Task: estimate the MACE-MPA-0 (machine-learned potential) result for an isolated sheet of SnSe2 (stannic selenide) (+1.5% biaxial strain in its plane) (remark: without LO-TO splitting).
Answer: highest zone-center phonon 213 cm⁻¹

Q: What does DFT (PBE) give for AlGaN3Sc (No. 107) (remark: without LO-TO splitting)?
A: The highest zone-center phonon is 698 cm⁻¹.

Q: What does DFT (PBEsol) give for GeSi3C4 (P3m1) (-0.75% biaxial strain in the (0001) plane) (remark: without LO-TO splitting)?
A: The highest zone-center phonon is 901 cm⁻¹.

Q: What does MACE-MPA-0 (machine-learned potential) give for LuScO3 (lutetium scandium oxide) (No. 160) (remark: without LO-TO splitting)?
A: The highest zone-center phonon is 566 cm⁻¹.

Task: estimate the DFT (PBEsol) result for LaAlO3 (lanthanum aluminium oxide) (No. 140) (remark: without LO-TO splitting).
Answer: highest zone-center phonon 756 cm⁻¹

Task: estimate the r2SCAN meta-GGA result for CdZnSSe (P3m1) (remark: without LO-TO splitting).
Answer: highest zone-center phonon 334 cm⁻¹

Q: What does DFT (PBE) give for zinc blende copper monoiodide (remark: without LO-TO splitting)?
A: The highest zone-center phonon is 127 cm⁻¹.
In the lab, it shows a highest zone-centre phonon of 133 cm⁻¹ (single crystal, 80 K, Raman).

Task: estimate the PBE+D3(BJ) result for AuLi2Sn (No. 216) (remark: without LO-TO splitting).
Answer: highest zone-center phonon 353 cm⁻¹

Task: estimate the r2SCAN+rVV10 result for MoS2Te2W (No. 187) (+1.6% biaxial strain in the (0001) plane) (remark: without LO-TO splitting).
Answer: highest zone-center phonon 425 cm⁻¹

Task: estimate the SevenNet-0 (machine-learned potential) result for BiCo4Ge (No. 187) (remark: without LO-TO splitting).
Answer: highest zone-center phonon 211 cm⁻¹

Q: What does PET-MAD-S 1.6+D3(BJ) (machine-learned potential) give for Cs2GeF6 (caesium hexafluorogermanate) (No. 225) (remark: without LO-TO splitting)?
A: The highest zone-center phonon is 586 cm⁻¹.
Measurements on it find a highest zone-centre phonon of 614 cm⁻¹ (powder, Raman).

Q: What does PET-OMat-S (machine-learned potential) give for RuCu (Pm-3m) (remark: without LO-TO splitting)?
A: The highest zone-center phonon is 254 cm⁻¹.

Task: estimate the DFT-LDA result for wurtzite gallium mononitride (+2.4% biaxial strain in the (10-10) plane) (remark: without LO-TO splitting).
Answer: highest zone-center phonon 680 cm⁻¹
Measurements on unstrained GaN (P63mc) find a highest zone-centre phonon of 692 cm⁻¹ (300 K, inelastic x-ray scattering).

Task: estimate the MACE-MPA-0+D3(BJ) (machine-learned potential) result for GeSe6Sn2 (No. 162) (+1.2% biaxial strain in the (0001) plane) (remark: without LO-TO splitting).
Answer: highest zone-center phonon 205 cm⁻¹

Q: What does PET-OMat-S+D3(BJ) (machine-learned potential) give for CdHgSSe (No. 156) (remark: without LO-TO splitting)?
A: The highest zone-center phonon is 246 cm⁻¹.

Q: What does PET-MAD-S 1.6 (machine-learned potential) give for AlCNTi (No. 160) (remark: without LO-TO splitting)?
A: The highest zone-center phonon is 806 cm⁻¹.